With GGA-PBEsol, we obtain for AlGaN2 (Cm) (+2.25% strain applied along the [100] axis) a static relative permittivity of 9.7. Calculations on Sr4ZnCdBi4 (Cm) with PBE0 yield a volume of 34.9 Å³/atom. With GGA-PBEsol, we obtain for Mg5STe4 (I-4m2) a volume of 30.8 Å³/atom. With r2SCAN+D4, we obtain for As3N4O4Sb (P1) a mean high-frequency relative permittivity of 3.798 and an orientationally averaged refractive index in the long-wavelength limit of 1.949. Calculations on CoNb2Pd3 (C2) with RPA@PBEsol (remark: doubtful: it includes the strain energy of another functional's geometry) yield a ΔHf of -0.31 eV/atom. Experiment gives GeLiZn (P-6m2) a volume of 16.49 Å³/atom (diffraction). With vdW-DF3-opt1, we obtain for GeLiZn (F-43m) a volume of 16.0 Å³/atom. Calculations on Bi3Ga5PSb (R3m) with r²SCAN (remark: without LO-TO splitting) yield an ω_max(Γ) of 327 cm-1. With GGA-PBEsol, we obtain for As2Cs3Ga3H3Sb (R3) a ΔHf of -0.36 eV/atom. With r²SCAN, we obtain for LaAuSb (P63mc) (remark: doubtful: two programs disagree under PBEsol) an in-plane ρ0 × λ (⊥ c) of 81.25 10⁻¹⁶ Ω m². With r²SCAN, we obtain for Se3Sr2 (I41md) (under an applied pressure of 3 GPa) a lowest optical phonon frequency at Γ (imaginary shown as negative) of 26.54 cm-1. With HSE, we obtain for VPt2Al (Fm-3m) (remark: doubtful: the cell is unstable against strain in DFT) an elastic tensor component C11 of 132.2 GPa, an elastic tensor component C12 of 223.0 GPa and an elastic tensor component C44 of 83.65 GPa. Calculations on Lu4SnC2Sb (P-6m2) (on the lattice of Sc4SnC2Sb) with r²SCAN yield a density of states N(E) averaged over approximately EF ± 0.2 eV of 0.286 states/eV per atom. Calculations on Cu3Ga2 (C2/m) with PET-OMAD-S (machine-learned potential) yield a volume of 12.7 Å³/atom. Calculations on Al2PdRu (P4/mmm) with GGA-PBEsol yield a density of states N(E) averaged over approximately EF ± 0.4 eV of 0.263 states/eV per atom, a G_VRH of 107.7 GPa, an E_VRH of 274.0 GPa, a maximum zone-centre phonon frequency ω_max of the modelled cell of 342.9 cm-1, a Poisson's ratio (Hill) of 0.272 and an isotropic aggregate VP of 6.526 km/s. With HSE, we obtain for CaH2N4Sr3 (P1) a ΔHf of -0.48 eV/atom. Calculations on Cs4Cu4SeTe3 (Cm) with r²SCAN yield a lowest optical phonon frequency at Γ (imaginary shown as negative) of 14.39 cm-1, a mean high-frequency relative permittivity of 4.239 and an orientationally averaged refractive index in the long-wavelength limit of 2.059.